Calculated properties

trigonal TiV2MoN4 [P3m1] | PET-OMat-S (machine-learned potential) | elastic constant C44 224.1 GPa | Poisson's ratio (Hill average) 0.211 | longitudinal speed of sound in a polycrystal 9.552 km/s | transverse speed of sound in a polycrystal 5.780 km/s | elastic Debye temperature 905.4 K
orthorhombic RbBa2TaO5 [Immm] | PBEsol | volume 17 Å³ per atom
tetragonal Ti2Pt3Ga [P4/mmm] | revTPSS | volume 15 Å³ per atom
orthorhombic Ga3AlPAs3 [Amm2], +1.5% biaxial strain in the (001) plane | r²SCAN | energy relative to the unstrained cell 3.885 meV/atom | mean in-plane stress, positive in tension 1.839 GPa
Ba2Ag [R-3m] | PET-OMAD-S (machine-learned potential) | volume 48 Å³ per atom
Ni2PtB3 [C2/m] | r2SCAN+rVV10 | volume 10 Å³ per atom
PtCl3I [C2/m], +2.4% biaxial strain in the (001) plane | HSE06+D3(BJ) | theoretical band gap 1.2 eV
tetragonal Ta2Rh2In [I4/mmm] | PBEsol | resistivity times mean free path, ρλ (in the basal plane) 13.54 10⁻¹⁶ Ω m² | resistivity times mean free path, ρλ (along c) 13.32 10⁻¹⁶ Ω m² | Poisson's ratio (Hill average) 0.395
orthorhombic ordered Hf0.5Ti0.5Te2 [Imm2] | r²SCAN (remark: doubtful: the cell's symmetry or starting geometry may have kept it from a lower structure) | mean distance to the nearest neighbour 2.791 Å
monoclinic Ta2Nb3VAsP5 [Cm] | AM05 | density of states within about 0.4 eV of the Fermi level 0.298 states/eV per atom
Ti3Pd [Pm-3n] | PET-OMAD-S (machine-learned potential) | longitudinal speed of sound in a polycrystal 5.557 km/s | transverse speed of sound in a polycrystal 2.872 km/s | elastic Debye temperature 383.4 K
orthorhombic La2TaNb3Ir4 [C222] | optB86b-vdW (remark: doubtful: it includes the strain energy of another functional's geometry) | formation energy -0.5 eV per atom
hexagonal LiBaBi [P-6m2] | r²SCAN | formation energy -1.0 eV per atom
rhombohedral SnSb2Te4 [R-3m], +1.2% biaxial strain in the (0001) plane | r²SCAN | theoretical smallest direct gap 0.359 eV
hexagonal ScNi2Si [P63/mmc] | r2SCAN-L | density of states within about 0.2 eV of the Fermi level 0.513 states/eV per atom
TiSiO4 [I-4], +1% biaxial strain in the (001) plane | PBEsol | theoretical band gap 4.0 eV
D022 TaPd3 | r²SCAN | lowest optical phonon at the zone centre (negative if imaginary) 123.3 cm⁻¹
tetragonal Mg4PdAg [P4/mmm] | PBEsol | phonon-limited resistivity at 300 K 5 μΩ cm
tetragonal MgCu2VTe4 [I-42m], on the lattice of MgCu2SnTe4 | r²SCAN | magnetic moment 0.1 μB per atom
dolomite CaMgC2O6, +1.5% uniaxial strain along [0001] | r²SCAN | volume 11 Å³ per atom; vs expt.: unstrained CaMgC2O6 (R-3): volume = 10.72 Å³/atom (diffraction)
cubic MgAgSn [F-43m] | PBEsol (remark: without LO-TO splitting) | highest zone-center phonon 197 cm⁻¹
NbWSSe3 [P3m1] | HSE06+D3(BJ) | elastic constant C33 93.30 GPa | elastic constant C44 21.67 GPa | Poisson's ratio (Hill average) 0.226
tetragonal Sr2OTe [P4/nmm] | PBEsol | volume 26 Å³ per atom
cubic Cr6AlGe [Pm-3] | r2SCAN+rVV10 | volume 12 Å³ per atom